Compound & Symmetry & System & Functional & Remark & Result & lab value \\
\hline
chalcopyrite InLiTe$_2$ & - & - & r²SCANh & - & lattice constant a 6.471 Å; lattice constant c 12.647 Å & a = 6.419, c = 12.486 Å (tetragonal) \\
vacancy-ordered double perovskite Cs$_2$TeBr$_6$ & - & - & PBE0 & - & calculated band gap 3.45 eV & optical gap = 2.2 eV (optical) \\
Hg$_6$Cs$_2$S$_7$ & P4$_2$nm, #102 & - & revTPSS & - & formation energy -0.42 eV per atom & - \\
ICl & P2$_1$/c, #14 & - & B3LYP & it relaxed far from the starting structure & calculated band gap 3.49 eV & - \\
K2CuNbS4 & Fddd & - & optB86b-vdW & - & volume 25.6 Å³ per atom & volume = 26.50 Å³/atom (diffraction) \\
defect chalcopyrite CdIn2Te4 & I-4 & - & r²SCANh & - & volume 36.2 Å³ per atom & volume = 34.10 Å³/atom (diffraction) \\
spinel Co$_2$ZnO$_4$ & - & - & PET-OMat, harmonic, on a structure that the potential relaxed and DFT didn't & without LO-TO splitting & highest zone-center phonon frequency 685 cm⁻¹ & Co2ZnO4 (Fd-3m): highest zone-centre phonon = 717.8 cm⁻¹ (film, resonance Raman) \\
empressite (AgTe) & - & based on the r²SCAN-rVV10 crystal structure & LC-ωPBE & - & calculated least direct gap 4.81 eV & band gap = 0.73 eV (orthorhombic) \\
In$_2$Na$_2$SiS$_6$ & Cc, #9 & - & PBE0 & - & calculated band gap 4.20 eV & band gap = 3.27 eV (monoclinic) \\
C14 Mn$_2$Sc & - & - & HSEsol & - & spin moment of Mn 4.06 μB & - \\
Al & - & - & AM05 & - & isotropic shear modulus 37.0 GPa; isotropic Young's modulus 97.4 GPa; isotropic Poisson's ratio 0.314; elastic constant C11 128 GPa; elastic constant C12 67.4 GPa; elastic constant C13 67.4 GPa & shear modulus = 26 GPa (bulk), Young's modulus = 71 GPa (350 K), Poisson's ratio = 0.345 (fcc), C11 = 108.2 GPa (fcc, single crystal, 298 K), C12 = 62 GPa (fcc, single crystal, 298 K) \\
Cr$_2$S$_3$O$_{12}$ & R$\bar{3}$, #148 & - & r2SCAN & - & cohesive energy 4.63 eV per atom & - \\